baddeleyite-type hafnium dioxide / HSE06, corrected for spin-orbit coupling / calculated least direct gap 5.79 eV [lab value: smallest direct gap = 5.61 eV (monoclinic, powder, 300 K, diffuse reflectance)]
francisite (BiCu₃O₈Se₂Cl) / HSE06+D3 / calculated band gap 3.28 eV
sodium hexatitanate (Na₂Ti₆O₁₃) (C2/m, No. 12) / AM05 / volume 12.2 Å³ per atom [lab value: volume = 12.20 Å³/atom (diffraction)]
LaRhO3 (Pnma) / revPBE+D3 / lattice constant a 5.812 Å / lattice constant b 7.885 Å / lattice constant c 5.469 Å [lab value: a = 3.94 Å (perovskite, only a listed, on the paper's own axes)]
potassium gold tin sulfide (K₂Au₂SnS₄) (P-1, No. 2) / HSE / lattice constant a 7.498 Å / lattice constant b 8.392 Å / lattice constant c 9.461 Å / cell angle α 71.32 degrees / cell angle β 81.67 degrees / cell angle γ 67.88 degrees
cerium hexaboride (CeB₆) (Pm-3m, No. 221) / HSEsol / volume 9.9 Å³ per atom [lab value: volume = 10.14 Å³/atom (298 K, diffraction)]
celestine (SrSO4) (Pnma) / SCAN / energy of formation -2.45 eV per atom [lab value: formation enthalpy = -1450 kJ/mol (at 298 K)]
intermetallic MgCu₂ (Fd-3m, No. 227) / vdW-DF3-opt2 / lattice constant a 6.998 Å [lab value: a = 7.03 Å (C15 (Cu2Mg type))]
K₂Mn(SO₄)₂·2H₂O (P-1, No. 2), r2SCAN+U relaxed structure / PBEsol with its own U and V / spin moment of Mn 4.28 μB
rock-salt thorium mononitride / B3LYP / volume 17.6 Å³ per atom [lab value: volume = 17.07 Å³/atom (diffraction)]
AlB2-type manganese diboride (P6/mmm, No. 191) / RPBE / energy of formation -0.31 eV per atom [lab value: formation enthalpy = -94.1 kJ/mol (hexagonal, 298.15 K)]
cubic boron arsenide (F-43m, No. 216), at the r²SCAN equilibrium geometry / HISS / calculated least direct gap 4.54 eV [lab value: smallest direct gap = 4.12 eV (298 K, ellipsometry)]